## silicon carbide (SiC) in Imm2, +2.25% equibiaxial strain in (010)
r2SCAN meta-GGA results
volume per atom: 11.3 A^3/atom
observed: unstrained SiC (R3m): volume = 10.33 Å³/atom (diffraction)

## Au2LaZn2 in I4/mmm, ε_[001] = +0.5%, uniaxial
MACE-MPA-0 (machine-learned potential) results
volume per atom: 21.2 A^3/atom

## Cd2Cs2OSe2 in C2/m
r2SCAN meta-GGA results
volume per atom: 29.7 A^3/atom

## Al2O9Sr3Ti in P-3m1, -1% equibiaxial strain in (0001)
DFT (PBEsol) results
volume per atom: 11.0 A^3/atom